Calculated properties

Zn₇Al (P-6m2)
functional: DFT-HSE06
electronic DOS in a window of about ±0.4 eV centered on the Fermi energy: 0.168 states/eV per atom

CaPt2GeSi (P4/nmm), (100) surface, 10.6 Å film
functional: DFT-HSE06
calculated energy gap: 0.00 eV

Ga₂NP(110) surface (Pmc2₁), 6.1 Å slab
functional: HISS
calculated lowest direct band-gap energy E_dir: 3.249 eV

ZrPo(10-10) surface (P6₃/mmc), 16.3 Å slab
functional: HSE03
calculated energy gap: 0.00 eV

K5Na3O4 (Imm2)
functional: DFT-HSE06
ΔE_f: -1.02 eV per atom

Zr3Sn (Pm-3m)
functional: DFT-r2SCAN
atomic volume: 22.3 A^3/atom
observed: Zr3Sn (Pm-3n): volume 22.31 Å³/atom (diffraction)

BaAuNiF₆ (C2)
functional: MVS
maximum local spin moment: 1.772 μB

NdTeCl (P4/nmm)
functional: DFT-PBEsol
net magnetization: 1.01 Bohr magnetons per atom

Sr₂CaMg₃(110) surface (P4/mmm), 11.5 Å slab
functional: DFT-r2SCAN
mean NN distance: 3.411 angstrom
z_max − z_min of the slab's atomic positions: 9.097 angstrom
smallest interatomic separation: 3.328 angstrom

FrAuSe (Cmcm), mercury-for-gold substitution (HgAu), 12.5% Hg substitution
functional: DD-r2SCANH
calculated gap between the highest occupied and lowest unoccupied levels: 1.815 eV
total spin magnetic moment of the cell: 1 μB
maximum local spin moment: 0.225 μB

RbCl2F (P4/mmm)
functional: DFT-PBEsol
atomic volume: 26.5 A^3/atom

Zr2Ti3NbN6 (P3m1), neutral Ti-on-Nb antisite, 48-atom cell
functional: DFT-HSE06
remark: doubtful: the cells may differ in a second way, such as a distortion that only some of them made, so their differences needn't come from the stated change
electronic DOS in a window of about ±0.4 eV centered on the Fermi energy: 0.314 states/eV per atom

FeMn₂S₄ (Cm), neutral iron vacancy defect (VFe), 28-site supercell
functional: PBEsol+DMFT
long-time d-shell moment in the paramagnet (maximum over sites): 3.789 μB
maximum instantaneous local moment of a d shell: 3.936 μB

Ir4PtCu (Amm2)
functional: DFT-HSE06
atomic volume: 13.9 A^3/atom

Sc₄HfN₄ (R-3m), neutral nitrogen vacancy defect (VN) (next to 3 Hf and 3 Sc), 36-site supercell
functional: DFT-PBEsol
electronic DOS in a window of about ±0.4 eV centered on the Fermi energy: 0.345 states/eV per atom

tantalum(IV) sulfide (R-3m), vanadium-for-tantalum substitution, on 1 of 8 sublattice sites
functional: HSE06+D3(BJ)
maximum local spin moment: 1.819 μB

AgVF₆ (C2/m), neutral vanadium vacancy defect (Va_{V}), 32-site supercell
functional: mBEEF
calculated largest E_g near the Fermi energy: 0.399 eV
calculated gap between the highest occupied and lowest unoccupied levels: 0.000 eV

Ti₄ZnAl₁₁ (P4mm)
functional: AM05
electronic DOS in a window of about ±0.4 eV centered on the Fermi energy: 0.372 states/eV per atom

Sc₃Cu₇Zn₂ (R-3m)
functional: DFT (LDA)
remark: doubtful: it includes the strain energy of another functional's geometry
ΔE_f: -0.23 eV per atom

TaCu₂ (P6/mmm)
functional: DFT-r2SCAN
electronic DOS in a window of about ±0.4 eV centered on the Fermi energy: 0.314 states/eV per atom

Co₂HfSi₂ (I4/mmm), bismuth-for-silicon substitution (BiSi), on 1 of 10 sublattice sites
functional: BLYP
remark: doubtful: it includes the strain energy of another functional's geometry
substitution energy E_sub: 3.83 eV

W₂Rh₉Zn (P4/mmm)
functional: PET-OMAD-S (machine-learned potential)
K_0: 264 GPa

LaFe₂Si(11-20) surface (R-3m), 6.1 Å slab
functional: DFT-PBEsol
E_surf: 1.78 J m⁻²

strontia(10-11) surface (P6₃/mmc), 6.0 Å slab
functional: r2SCAN+SOC
ionization potential (IP): 4.61 eV